DFT results

| Crystal | Space group | System | measured | Functional | Electron affinity [eV] |
|---|---|---|---|---|---|
| rutile SnO2 | P42/mnm | (100) surface, 11.9 Å film | SnO2 (P42/mnm): electron affinity 4.3 eV | r2SCAN+rVV10 | 6.46 |
| (110) zinc-blende cadmium sulfide surface | - | 10.5 Å thick film | CdS (P63mc): electron affinity 4.8 eV (single crystal, photoemission) | HSE06@PBE | 4.26 |
| YAgF4 | R-3m | (11-20) surface, 4.0 Å film | - | LDA | 4.07 |
| zinc-blende SiGe | F-43m | (110) surface, 4.0 Å film, hydrogen-capped | - | PBE0@PBE | 2.21 |
| (001) rock-salt rubidium chloride surface | - | 19.6 Å thick film | RbCl (Fm-3m): electron affinity 0.5 eV (film, photoelectric yield with synchrotron radiation) | PBE0@PBE | 0.63 |
| (11-20) GaInAsSb surface | R3m, #160 | 6.4 Å thick film | - | WC | 4.66 |
| (010) potassium cadmium trichloride surface | Pnma, #62 | 4.1 Å thick film | - | GGA-PBE | 3.35 |
| (001) Ruddlesden-Popper ZrBa2O4 surface | I4/mmm, #139 | 20.2 Å thick film | - | LDA | 1.21 |
| ecandrewsite (zinc metatitanate) | - | (0001) surface plane, 18.4 Å thick film | - | r²SCAN | 3.06 |
| (010) AlGa2SbAs2 surface | Imm2, #44 | 18.8 Å thick film | - | HSE06@PBE | 3.92 |
| alpha-tin selenide | - | freestanding sheet, number of layers: 1 | SnSe (orthorhombic (GeS-type, Pnma)): electron affinity 4.03 eV ((100) face, photoemission plus optical absorption) | LDA | 3.65 |
| (0001) alpha-quartz germanium dioxide surface | P3_221, #154 | 7.7 Å thick film | - | GGA-PBE | 5.57 |